{"formula": "Hf2Zr3O10", "sg": "R-3m", "case": "-1.5% biaxial strain in the (11-20) plane", "xc": "GGA-PBE", "volume [Å³ per atom]": 10.9}
{"formula": "sodium iodide", "sg": "No. 221", "xc": "DFT-LDA", "volume [Å³ per atom]": 30.0, "experiment": "NaI (Fm-3m): volume = 33.90 Å³/atom (diffraction)"}
{"formula": "MgGePb₂N₄", "sg": "No. 42", "xc": "PET-OMat-S (machine-learned potential)", "volume [Å³ per atom]": 16.0}
{"formula": "ordered ZnS₀.₂₅Se₀.₇₅", "sg": "No. 187", "xc": "r2SCAN meta-GGA", "volume [Å³ per atom]": 22.9}
{"formula": "Nb₂CGe MAX phase", "xc": "r²SCAN+SOC", "volume [Å³ per atom]": 14.4}
{"formula": "MnBr2", "sg": "C2/m", "case": "at 0.5 GPa", "xc": "rev-vdW-DF2", "volume [Å³ per atom]": 25.6}
{"formula": "ordered W₀.₅Mo₀.₅O₃", "sg": "No. 99", "case": "(001) plane strained biaxially by +1%", "xc": "MACE-MPA-0 (machine-learned potential)", "volume [Å³ per atom]": 14.7}
{"formula": "rocksalt silicon carbide", "xc": "PET-OMAD-S (machine-learned potential)", "volume [Å³ per atom]": 8.2, "experiment": "SiC (R3m): volume = 10.33 Å³/atom (diffraction)"}